- MgO [No. 36]: PBE calculated band gap E_g 3.41 eV [expt.: MgO (rock salt, Fm-3m): band gap 7.83 eV]
- CoSi2 [P6/mmm], at 4 GPa: PBEsol electronic density of states near the Fermi level (within about 0.2 eV) 0.927 states/eV per atom, Fermi-surface average of v_F 3.740 10⁵ m/s, enthalpy difference with respect to the P-3m1 structure 510.7 meV per atom
- Mo3S5Te, 2D sheet, +2% biaxial strain in its plane: HSE06@PBE calculated band gap E_g 1.91 eV
- NaSrP [P-62m], -1% biaxial strain in the (0001) plane: PBE ΔE vs. the undeformed cell 1.524 meV per atom, mean in-plane stress σ_∥ (positive = tensile) -0.845 GPa